Q: What does MS0 give for TiAu2Zn2 (space group Cmcm)?
A: The DOS near EF (about ±0.4 eV) is 0.420 states/eV per atom.

Task: estimate the PET-OMat-S (machine-learned potential) result for Ni6Au2Sn4BiSb (space group P1).
Answer: bulk modulus K 102 GPa

Task: estimate the r2SCAN+SOC result for a Ti_Hf center in full-Heusler HfNi2Sn (space group Fm-3m) (sublattice concentration 1/8).
Answer: DOS near EF (about ±0.4 eV) 0.505 states/eV per atom

Q: What does r2SCAN meta-GGA give for a Mo_Ag center in AgAlS2 (space group P3m1) (sublattice concentration 1/9)?
A: The computed largest Eg near the Fermi energy is 0.946 eV and the computed HOMO-LUMO gap is 0.946 eV.
When undoped AgAlS2 (I-42d) is measured, the band gap is 3.13 eV (single crystal, room-temperature gap).

Q: What does HSE06 hybrid DFT give for a (010) slab of MgCdZnTe3 (space group Cm) (film thickness 8.9 Å)?
A: The conduction band minimum below the vacuum level is 3.25 eV.

Task: estimate the PBEsol+D3 result for a (11-20) slab of Mg2Cd3Te5 (space group R3m) (film thickness 9.2 Å).
Answer: ionisation energy 5.55 eV

Task: estimate the N12 result for MoSn2O6 (space group P4_2/mnm) (remark: doubtful: the moment doesn't fit the electron count, so bands are partly filled on this k-mesh).
Answer: maximum spin magnetic moment on a single atom 1.351 μ_B

Task: estimate the HSE06+D3 result for an ultrathin sheet of Cu2TeBr6 (space group R-3) (number of layers: 2).
Answer: ionisation energy 6.73 eV

Task: estimate the MACE-MPA-0 (machine-learned potential) result for a (001) slab of ZnSb2 (space group P2_1/c) (film thickness 8.6 Å).
Answer: E_surf 0.40 J/m²

Q: What does SevenNet-0 (machine-learned potential) give for RuNiCuAl2 (space group I4mm)?
A: The volume per atom is 12.6 Å3/atom.

Task: estimate the r2SCAN meta-GGA result for a Si_Ge[0] center in GeSi8C (space group Cm) (simulation box of 60 atoms).
Answer: computed HOMO-LUMO gap 0.000 eV

Q: What does HSE06 hybrid DFT give for a (101) slab of Sc5Zn4Al (space group P4/mmm) (film thickness 9.7 Å)?
A: The computed band gap is 0.00 eV.

Q: What does DFT-LDA give for a Ga_Al center (site 4 of 4) in TiAg2Al9 (space group P4/mmm) (dopant: Ga, 2.78%)?
A: The DOS near EF (about ±0.4 eV) is 0.409 states/eV per atom.

Q: What does DFT (PBEsol) give for Ga6PSb5 (space group Pm)?
A: The DOS near EF (about ±0.4 eV) is 0.055 states/eV per atom.

Q: What does DFT-LDA give for a Rh_Ge[0] center in Mg2RhAl4Ge2 (space group C2/m) (simulation box of 36 atoms)?
A: The DOS near EF (about ±0.4 eV) is 0.235 states/eV per atom.

Q: What does r2SCAN meta-GGA give for a (11-20) slab of HgSnS (space group P3m1) (film thickness 9.9 Å) (remark: doubtful)?
A: The film thickness (nucleus to nucleus) is 8.183 Å.

Q: What does r2SCAN meta-GGA give for a (100) slab of TiFePt2 (space group I4/mmm) (film thickness 7.7 Å) (remark: doubtful)?
A: The DOS near EF (about ±0.2 eV) is 0.703 states/eV per atom, the degree of spin polarisation around EF is -53.92 % and the maximum spin magnetic moment on a single atom is 3.361 μ_B.

Task: estimate the HSE06 hybrid DFT result for a (110) slab of RuPtNi2Al2 (space group P4mm) (film thickness 5.9 Å).
Answer: computed band gap 0.00 eV

Q: What does r2SCAN+D3(BJ) give for a H_i[0] center in RbTlS (space group R3m) (36-atom cell, chemical potentials of the pure elements)?
A: The formation enthalpy is 1.46 eV.

Task: estimate the SOGGA result for GdPd2Ga2Si (space group Cmmm).
Answer: total magnetic moment per atom 1.17 Bohr magnetons per atom

Q: What does PET-OMat-S (machine-learned potential) give for Ce6CoSn2 (space group P-62m)?
A: The elastic constant C44 is 24.24 GPa, the maximum phonon frequency at Γ (simulation cell) is 153.5 1/cm, the isotropic Poisson ratio (VRH) is 0.303, the vL (polycrystal) is 2.766 km s⁻¹, the polycrystalline transverse sound velocity is 1.469 km s⁻¹ and the ΘD (elastic) is 163.8 K.

Task: estimate the r2SCAN meta-GGA result for a Zn_Au center in BaMg2AuSi (space group I4mm) (sublattice concentration 1/5).
Answer: lattice parameter a 4.584 Å, cell length c 11.69 Å, mean dopant-site bond length (CN = 5) 2.828 Å and relative change in volume per atom 0.294 %

Task: estimate the DFT (PBEsol) result for a (100) slab of Ca4Zn3In (space group I4/mmm) (film thickness 7.8 Å).
Answer: E_surf 0.79 J/m²

Task: estimate the r2SCAN meta-GGA result for a (010) thin film of BiSb3Te6 (thickness ≈ 8 Å, indices referred to the ordered cell, S substituted for the outermost Te).
Answer: conduction band minimum below the vacuum level 4.33 eV

Q: What does SevenNet-l3i5 (machine-learned potential) give for a (100) slab of ThOsSi3 (space group I4mm) (film thickness 10.5 Å)?
A: The E_surf is 1.24 J/m².

Q: What does HSE06 hybrid DFT give for a (10-10) slab of ScIrGa (space group P-62m) (film thickness 6.1 Å)?
A: The computed band gap is 0.00 eV.

Q: What does HISS give for a (110) thin film of CuGeP2 (thickness ≈ 8 Å, indices referred to the ordered cell, As substituted for the outermost P) (remark: doubtful)?
A: The computed direct band gap is 0.464 eV.

Task: estimate the r2SCAN meta-GGA result for a (10-10) slab of In5Bi (space group R32) (film thickness 6.6 Å).
Answer: computed band gap 0.00 eV

Task: estimate the DFT (PBEsol) result for Li3PrSb2 (space group P-3m1).
Answer: volume per atom 21.6 Å3/atom

Task: estimate the r2SCAN+SOC result for a (10-11) slab of IrRhPd (space group P-3m1) (film thickness 9.2 Å).
Answer: DOS near EF (about ±0.2 eV) 1.371 states/eV per atom

Q: What does DFT (PBEsol) give for InNbO4 (space group I4_1/a)?
A: The volume per atom is 11.4 Å3/atom.
Measurements on InNbO4 (P2/c) find a volume of 11.96 Å³/atom (diffraction).

Q: What does r2SCAN meta-GGA give for Ag4Zn5 (space group I4/mmm)?
A: The volume per atom is 15.4 Å3/atom.